At the BEEF-vdW level, the (010) face of TiAl5 (space group Cmmm) (12.5 Å thick film) shows a density of states within about 0.2 eV of the Fermi level of 0.485 states/eV per atom.
According to HSE06 hybrid DFT, the (110) face of ZrAu (space group P4/nmm) (12.4 Å thick film) has a density of states within about 0.2 eV of the Fermi level of 0.554 states/eV per atom.
According to DFT (PBEsol), HfZrCSi (space group P4/mmm) has a density of states within about 0.2 eV of the Fermi level of 0.189 states/eV per atom, a mean Fermi velocity of 4.106 10⁵ m/s, a shear modulus (Hill average) of 94.64 GPa, a Young's modulus (Hill average) of 237.4 GPa, an elastic constant C11 of 287.0 GPa and an elastic constant C12 of 140.5 GPa.
According to r2SCAN meta-GGA, the (001) face of CaMg2Cu2 (space group C2/m) (10.0 Å thick film) has a density of states within about 0.2 eV of the Fermi level of 0.433 states/eV per atom.
According to EV93, the (11-20) face of PtCu2 (space group P-3m1) (5.3 Å thick film) has a density of states within about 0.2 eV of the Fermi level of 0.412 states/eV per atom.
According to HSE06 hybrid DFT, the (101) face of Nb2Pt (space group I4/mcm) (8.0 Å thick film) has a density of states within about 0.2 eV of the Fermi level of 0.697 states/eV per atom.
At the HSE06 hybrid DFT level, the (11-20) face of Ti3TaIn2C2 (space group P3m1) (4.7 Å thick film) shows a density of states within about 0.2 eV of the Fermi level of 0.428 states/eV per atom.
At the HSE06 hybrid DFT level, the (001) surface of TaVSi (space group Pnma) (15.7 Å film) shows a density of states within about 0.2 eV of the Fermi level of 0.426 states/eV per atom.
At the r²SCAN+rVV10 level, the (10-11) face of Pd2Ni2Zn3 (space group R-3m) (7.0 Å thick film) shows a density of states within about 0.2 eV of the Fermi level of 0.503 states/eV per atom.
According to HSE06 hybrid DFT, the (101) face of CaCu4Zn2 (space group I4/mmm) (3.9 Å thick film) (remark: doubtful: the k-mesh, or the interpolation on it, may be too coarse) has a density of states within about 0.2 eV of the Fermi level of 0.270 states/eV per atom.
At the HSE06 hybrid DFT level, L12 PtNi3 (space group Pm-3m) shows a density of states within about 0.2 eV of the Fermi level of 0.429 states/eV per atom, a spin polarisation near the Fermi level of -41.25 % and a largest spin moment on one atom of 0.943 μB.
At the r2SCAN meta-GGA level, the (001) face of K2NbCl2Br4 (space group C2/m) (5.9 Å thick film) shows a density of states within about 0.2 eV of the Fermi level of 1.147 states/eV per atom.
At the DFT (PBEsol) level, the (11-20) face of Ru3Rh3Co (space group R3m) (4.0 Å thick film) shows a density of states within about 0.2 eV of the Fermi level of 1.459 states/eV per atom, a spin polarisation near the Fermi level of -3.23 % and a largest spin moment on one atom of 1.932 μB.
At the DFT (PBEsol) level, the (110) face of Sr3Cu4Al2 (space group C2/m) (8.0 Å thick film) shows a density of states within about 0.2 eV of the Fermi level of 0.669 states/eV per atom.
According to r2SCAN meta-GGA, a (100)-oriented film of CaPd4In2 (approximately 12 Å thick, indexed in the ordered unit cell, with Ba on the outermost Ca sites) has a density of states within about 0.2 eV of the Fermi level of 0.385 states/eV per atom.
According to optB88-vdW, the (001) surface of ZrPdIn2 (space group Cmcm) (6.9 Å film) has a density of states within about 0.2 eV of the Fermi level of 0.882 states/eV per atom.
At the DFT (PBEsol) level, a (100) film of TiTaSi (about 11 Å thick (on the ordered crystal's own axes), with Hf for the outermost Ti) shows a density of states within about 0.2 eV of the Fermi level of 0.785 states/eV per atom.
At the DFT (PBEsol) level, the (111) face of CuSn2 (space group Fm-3m) (7.4 Å thick film) (remark: doubtful) shows a density of states within about 0.2 eV of the Fermi level of 0.452 states/eV per atom.
According to WC, ScPd2Pb (space group Fm-3m) has a density of states within about 0.2 eV of the Fermi level of 0.497 states/eV per atom and a mean Fermi velocity of 5.356 10⁵ m/s.
At the DFT (PBEsol) level, La2Fe2O3S2 (space group I4/mmm) shows a density of states within about 0.2 eV of the Fermi level of 0.536 states/eV per atom, a spin polarisation near the Fermi level of -17.35 % and a largest spin moment on one atom of 2.831 μB. As measured, it has an ordered moment of 3.3 μB (anti-Sr2MnO2Mn2Sb2 type, tetragonal, for Fe, 1.8 K, neutron powder diffraction).
According to HLE17, W3MoCr2 (space group P4/mmm) has a density of states within about 0.2 eV of the Fermi level of 0.519 states/eV per atom.
According to r²SCAN+SOC, the (100) surface of TaPt5 (space group C2/m) (12.6 Å film) has a density of states within about 0.2 eV of the Fermi level of 0.759 states/eV per atom.
At the AM05 level, the (001) face of MnAu8Cu2 (space group C2/m) (12.1 Å thick film) shows a density of states within about 0.2 eV of the Fermi level of 0.335 states/eV per atom, a spin polarisation near the Fermi level of -7.81 % and a largest spin moment on one atom of 3.968 μB.
According to optB88-vdW, RhCo2Pt (space group I-4m2) has a density of states within about 0.2 eV of the Fermi level of 1.558 states/eV per atom, a mean Fermi velocity of 2.414 10⁵ m/s, a spin polarisation near the Fermi level of -19.29 % and a largest spin moment on one atom of 1.747 μB.
At the r2SCAN meta-GGA level, the (100) face of Zr2Ni2Sn (space group P4_2/mnm) (7.0 Å thick film) shows a density of states within about 0.2 eV of the Fermi level of 0.795 states/eV per atom.
At the DFT (PBEsol) level, the (100) face of Ti6RhNi5 (space group C2/m) (6.4 Å thick film) shows a density of states within about 0.2 eV of the Fermi level of 1.260 states/eV per atom.
At the r2SCAN meta-GGA level, Fe5CoNi4 (space group P4/m) shows a density of states within about 0.2 eV of the Fermi level of 0.739 states/eV per atom, a spin polarisation near the Fermi level of -65.38 % and a largest spin moment on one atom of 2.999 μB.
At the optB88-vdW level, the (110) face of Ti3Fe2Ga (space group P4/mmm) (4.1 Å thick film) shows a density of states within about 0.2 eV of the Fermi level of 0.824 states/eV per atom.
At the r²SCAN+rVV10 level, the (010) surface of Sc3RhCo2Ge3 (space group Amm2) (22.1 Å film) shows a density of states within about 0.2 eV of the Fermi level of 0.590 states/eV per atom.
According to DFT (PBEsol), the (010) face of Ca3Pt4Ga2 (space group C2/m) (4.2 Å thick film) (remark: doubtful) has a density of states within about 0.2 eV of the Fermi level of 0.441 states/eV per atom.
At the r2SCAN meta-GGA level, the (110) face of Hf2CuGa (space group Fm-3m) (9.2 Å thick film) shows a density of states within about 0.2 eV of the Fermi level of 0.816 states/eV per atom.
At the HSE06 hybrid DFT level, the (100) surface of ScRu4Sn6 (space group I-42m) (10.2 Å film) shows a density of states within about 0.2 eV of the Fermi level of 0.408 states/eV per atom.